Simulation summary

Experiment gives SnO (P4/nmm) a volume of 17.46 Å³/atom (diffraction). PBE+D3(BJ) predicts that alpha-tin(II) oxide in No. 129 has a volume of 17.5 Å³ per atom.
MACE-MPA-0+D3(BJ) (machine-learned potential) predicts that InGaAlP3 (indium gallium aluminum phosphide) in No. 21 has a formation energy of -0.37 eV per atom.
r2SCAN predicts that Sr4Cr2InO9 (strontium chromium indium oxide) in No. 42 has a largest spin moment on one atom of 2.400 μB.
PBEsol gives the Mn-Ru compound MnRu4 in No. 166 a volume of 12.9 Å³ per atom.
MACE-MPA-0 (machine-learned potential) predicts that manganese monoselenide (MnSe) in No. 194 (+1.5% biaxial strain parallel to (10-10)) has an energy relative to the unstrained cell of 2.639 meV/atom and a mean in-plane stress, positive in tension of 1.391 GPa.
PBE gives FeSSeZn in No. 8 (+0.8% biaxial strain parallel to (001)) a calculated band gap of 0.00 eV.
PBEsol predicts that a sheet of SeTeV (uniaxial strain of +3% in the sheet plane, transverse to the shortest primitive vector, no Poisson relaxation) has a density of states within about 0.2 eV of the Fermi level of 0.380 states/eV per atom, a spin polarisation near the Fermi level of -20.11 %, a largest spin moment on one atom of 0.802 μB, an energy relative to the unstrained cell of 6.918 meV/atom and a uniaxial stress, positive in tension of 2.213 N/m.
PBEsol predicts that NaLiCu2Se2 (sodium lithium copper selenide) in No. 99 (uniaxially strained by -3% along [001]) has an energy relative to the unstrained cell of 1.258 meV/atom and a uniaxial stress, positive in tension of -0.766 GPa.
PBE+D3 gives Na6CdI8 in Fm-3m an electron effective mass of 0.43 electron masses.
PBEsol gives BaVSb2 in I4/mmm a formation energy of -0.46 eV per atom.
WC gives ZrHg3 in Pm-3m a formation energy of -0.20 eV per atom.
SevenNet-0+D3(BJ) (machine-learned potential) predicts that F4NaP in No. 63 has a formation energy of -2.33 eV per atom.
SCAN gives AlBaLaO6Ti in No. 216 a formation energy of -3.56 eV per atom.
rev-vdW-DF2 predicts that CuSnO2 (copper tin oxide) in No. 99 has a density of states within about 0.2 eV of the Fermi level of 0.435 states/eV per atom and a mean Fermi velocity of 3.294 10⁵ m/s.
PBEsol predicts that C2N2O2Sr in No. 15 has a hole mass (harmonic mean over directions) of 1.964 m_e.
When Ga (Cmce) is measured, a = 4.52 Å (A11, 293 K, on the paper's own axes) and the density is 5.907 g/cm³ (at STP). PBEsol gives elemental gallium-I (remark: doubtful: the k-mesh, or the interpolation on it, may be too coarse) a lattice constant a of 4.548 Å, a density of 5.962 g/cm³, a mean distance to the nearest neighbour of 2.492 Å, a shortest distance from Ga to its first shell of neighbours of 2.492 Å and a longest distance from Ga to its first shell of neighbours of 2.791 Å.
LDA predicts that the Fe-Zn-Sn compound Fe6ZnSn in No. 10 has a density of states within about 0.2 eV of the Fermi level of 0.657 states/eV per atom, a spin polarisation near the Fermi level of -27.01 % and a largest spin moment on one atom of 2.587 μB.
PET-OMAD-S+D3(BJ) (machine-learned potential) gives Sc3InN4 (scandium indium nitride) in No. 166 (-2% biaxial strain parallel to (0001)) a volume of 10.9 Å³ per atom.
GFN1-xTB (tight binding) gives AlGa5N6 (aluminum gallium nitride) in No. 187 (remark: doubtful: it relaxed to a cell whose proportions differ from the given one's by over 8%) a lowest optical phonon at the zone centre (negative if imaginary) of -46.89 cm⁻¹.
LDA gives GeO8SiZn4 in No. 82 a volume of 11.2 Å³ per atom.
PBE predicts that the Mn-Co-Pd-Sn compound Mn5CoPd10Sn4 in No. 166 has a largest spin moment on one atom of 4.010 μB.
PBEsol gives Si2GeP4 in P21/m a mean distance from the P site to its 3 nearest neighbours of 2.285 Å.
r2SCAN+D3(BJ) gives MoS2Se2W in No. 6 (-3% biaxial strain parallel to (001)) a lattice constant a of 5.440 Å, a lattice constant b of 3.140 Å, a lattice constant c of 6.688 Å, a density of 7.579 g/cm³, a mean distance to the nearest neighbour of 2.425 Å and a shortest distance from W to its first shell of neighbours of 2.382 Å.
Measurements on In0.5Ga0.5N (alloy, wurtzite, P63mc) find a band gap of 1.75 eV (film, 295 K, optical absorption). BLYP+D3 gives InGaN2 (indium gallium nitride) in No. 156 a calculated smallest direct gap of 0.178 eV.